Simulation summary

PBEsol run on rock-salt HfN [Fm-3m], +1.8% shear strain between [110] and [001] finished: electronic density of states near the Fermi level (within about 0.2 eV) = 0.299 states/eV per atom, average vF = 10.97 10⁵ m/s, direction-averaged Drude plasma frequency = 9.257 eV, direction-averaged ρλ = 6.581 10⁻¹⁶ Ω m², strain energy = 1.291 meV atom⁻¹, shear stress = 2.063 GPa; vs experiment: HfN (Fm-3m): plasma energy = 7.3 eV (film, 295 K, Drude-Lorentz fit to published optical spectra)
AM05 run on Co2FePb [No. 225] finished: electronic density of states near the Fermi level (within about 0.2 eV) = 1.438 states/eV per atom, average vF = 1.741 10⁵ m/s, spin polarisation near the Fermi level = -73.78 %, maximum local spin moment = 2.887 μB
r2SCAN run on ZrAl2Ga [P4/mmm] finished: electronic density of states near the Fermi level (within about 0.2 eV) = 0.429 states/eV per atom, average vF = 7.571 10⁵ m/s, direction-averaged Drude plasma frequency = 6.926 eV, in-plane Drude plasma frequency = 6.851 eV, Drude ħω_p (c-axis component) = 7.074 eV, direction-averaged ρλ = 9.472 10⁻¹⁶ Ω m²
BEEF-vdW run on ordered CdS0.25Se0.5Te0.25 [No. 123] finished: electronic density of states near the Fermi level (within about 0.2 eV) = 0.211 states/eV per atom
r2SCAN run on AgAl7La2 [No. 115] finished: electronic density of states near the Fermi level (within about 0.2 eV) = 0.281 states/eV per atom
PBEsol run on Hf2MnW3 [No. 166] finished: electronic density of states near the Fermi level (within about 0.2 eV) = 0.568 states/eV per atom, arithmetic mean of the Voigt and Reuss shear moduli = 90.64 GPa, polycrystalline Young's modulus (Hill) = 240.5 GPa, elastic stiffness constant C11 = 375.8 GPa, elastic stiffness constant C12 = 172.7 GPa, elastic stiffness constant C13 = 163.7 GPa
optB88-vdW run on OTi3 [No. 63] finished: electronic density of states near the Fermi level (within about 0.2 eV) = 1.373 states/eV per atom
r²SCAN+rVV10 run on CGaTa2 MAX phase finished: electronic density of states near the Fermi level (within about 0.2 eV) = 0.350 states/eV per atom
PBEsol run on C3Mo2Ti2 [No. 12], fixed Ti2Cr2C3 cell finished: electronic density of states near the Fermi level (within about 0.2 eV) = 0.363 states/eV per atom
r2SCAN run on VRhZn [P4/nmm], -2% biaxial strain in the (001) plane (remark: doubtful: the average over energy may be far from the value at the Fermi level itself, and can even change the other way) finished: electronic density of states near the Fermi level (within about 0.2 eV) = 0.608 states/eV per atom
PBEsol run on Co3Fe2Mn [No. 123] finished: electronic density of states near the Fermi level (within about 0.2 eV) = 0.536 states/eV per atom, spin polarisation near the Fermi level = 19.25 %, maximum local spin moment = 3.000 μB
r2SCAN run on GaIn2SeTe2 [No. 164], biaxially strained by +3% in the (11-20) plane (remark: doubtful) finished: electronic density of states near the Fermi level (within about 0.2 eV) = 0.418 states/eV per atom
r2SCAN run on CuIn2Pd3 [No. 123] finished: electronic density of states near the Fermi level (within about 0.2 eV) = 0.364 states/eV per atom, direction-averaged Drude plasma frequency = 6.818 eV, in-plane Drude plasma frequency = 7.133 eV, Drude ħω_p (c-axis component) = 6.141 eV, direction-averaged ρλ = 9.683 10⁻¹⁶ Ω m², (ρλ)_ab = 9.168 10⁻¹⁶ Ω m²
SOGGA run on InNTi2 [No. 166] finished: electronic density of states near the Fermi level (within about 0.2 eV) = 0.597 states/eV per atom, average vF = 2.510 10⁵ m/s
r2SCAN run on Ag2Al2GaNiTi3 [No. 38] finished: electronic density of states near the Fermi level (within about 0.2 eV) = 0.646 states/eV per atom
r2SCAN run on CrTa7 [No. 65] finished: electronic density of states near the Fermi level (within about 0.2 eV) = 1.232 states/eV per atom
r2SCAN run on FeB-type HfSi [Pnma], +2.25% shear strain between [010] and [100] finished: electronic density of states near the Fermi level (within about 0.2 eV) = 0.205 states/eV per atom, strain energy = 4.083 meV atom⁻¹, shear stress = 3.437 GPa
vdW-DF-C09 run on AlCu2Mg2 [No. 71], fixed Mg2Pd2Al cell finished: electronic density of states near the Fermi level (within about 0.2 eV) = 0.292 states/eV per atom
r²SCAN+rVV10 run on NiSnZr4 [No. 97], fixed Zr4NiGe cell finished: electronic density of states near the Fermi level (within about 0.2 eV) = 1.034 states/eV per atom
r2SCAN run on PdSi2 [No. 140], fixed CoSi2 cell finished: electronic density of states near the Fermi level (within about 0.2 eV) = 0.210 states/eV per atom
r2SCAN run on W3Ir5 [Amm2], on the lattice of V3Ir5 finished: electronic density of states near the Fermi level (within about 0.2 eV) = 0.493 states/eV per atom
HSE06 run on GaPd2Sr [No. 166] finished: electronic density of states near the Fermi level (within about 0.2 eV) = 0.384 states/eV per atom, average vF = 7.165 10⁵ m/s
optB86b-vdW run on MnPt2 [No. 71], fixed VPt2 cell finished: electronic density of states near the Fermi level (within about 0.2 eV) = 1.182 states/eV per atom, average vF = 3.371 10⁵ m/s, spin polarisation near the Fermi level = 47.62 %, maximum local spin moment = 3.296 μB
LAK run on CdCuGa2La [No. 119] finished: electronic density of states near the Fermi level (within about 0.2 eV) = 0.358 states/eV per atom
optB88-vdW run on Hg2BC2 [I4/mmm] finished: electronic density of states near the Fermi level (within about 0.2 eV) = 0.222 states/eV per atom
r2SCAN run on ordered Ge0.5Sn0.5STe [No. 156] finished: electronic density of states near the Fermi level (within about 0.2 eV) = 0.311 states/eV per atom
HSE06 run on InZn2Zr [No. 119] finished: electronic density of states near the Fermi level (within about 0.2 eV) = 0.618 states/eV per atom, average vF = 5.237 10⁵ m/s, arithmetic mean of the Voigt and Reuss shear moduli = 29.26 GPa, polycrystalline Young's modulus (Hill) = 78.89 GPa, elastic stiffness constant C11 = 129.7 GPa, elastic stiffness constant C12 = 74.40 GPa
SG4 run on InMgRh2 [No. 225] finished: electronic density of states near the Fermi level (within about 0.2 eV) = 0.332 states/eV per atom, average vF = 6.927 10⁵ m/s
LAK run on Ti2Pd3Ag [P4mm], on the lattice of Hf2Pd3Ag finished: electronic density of states near the Fermi level (within about 0.2 eV) = 0.469 states/eV per atom
r2SCAN run on bcc tantalum, +2% [001] uniaxial strain, lateral dimensions fixed finished: electronic density of states near the Fermi level (within about 0.2 eV) = 1.304 states/eV per atom, average vF = 5.980 10⁵ m/s, direction-averaged Drude plasma frequency = 8.644 eV, in-plane Drude plasma frequency = 8.719 eV, Drude ħω_p (c-axis component) = 8.490 eV, direction-averaged ρλ = 4.434 10⁻¹⁶ Ω m²; vs experiment: unstrained Ta (Im-3m): plasma energy = 7.2 eV (295 K, Drude fit), plasma energy = 6.2 eV
PBEsol run on Ge2LaNiSi [No. 107] finished: electronic density of states near the Fermi level (within about 0.2 eV) = 0.243 states/eV per atom, arithmetic mean of the Voigt and Reuss shear moduli = 56.24 GPa, polycrystalline Young's modulus (Hill) = 143.9 GPa, elastic stiffness constant C11 = 164.4 GPa, elastic stiffness constant C12 = 89.76 GPa, elastic stiffness constant C13 = 73.19 GPa
optB88-vdW run on CoHfMoTi [No. 99], fixed HfTiMoPt cell finished: electronic density of states near the Fermi level (within about 0.2 eV) = 1.023 states/eV per atom, average vF = 3.048 10⁵ m/s, spin polarisation near the Fermi level = -8.45 %, maximum local spin moment = 0.552 μB